## Co5Se4I2 (space group P-3m1)
HSE06 results
calculated Eg: 0.00 eV

## C4N2Cl8 (space group C2/m)
r²SCAN+D4 results
calculated Eg: 3.62 eV

## Sc2Sb3Te3I9 (space group P31m)
r²SCAN+rVV10 results
calculated Eg: 1.23 eV

## FeSrO2Cl (space group Pnna)
r2SCAN results
calculated Eg: 2.34 eV

## AlCuS2 (space group P3m1)
HSE06 results
calculated Eg: 2.29 eV
experiment: AlCuS2 (I-42d): band gap = 3.49 eV (300 K, optical)

## SnSiTe3 (space group P-31m)
HSE06 results
calculated Eg: 0.00 eV

## Al5HgAg4Ba2 (space group Amm2)
r2SCAN results
calculated Eg: 0.00 eV

## CuI (space group C2/m)
HSE06 results
calculated Eg: 0.51 eV
experiment: CuI (F-43m): band gap = 3.0 eV